How well do first-principles methods describe Cu4Mo5O17 (P-1)?

Volume: calculated: DFT-HSE06 12.44 Å³/atom; DFT-r2SCAN 12.01 Å³/atom; r2SCAN+U 12.22 Å³/atom; HSEsol 11.88 Å³/atom; r2SCAN+U+rVV10 11.97 Å³/atom | expt.: 12.15 Å³/atom (diffraction)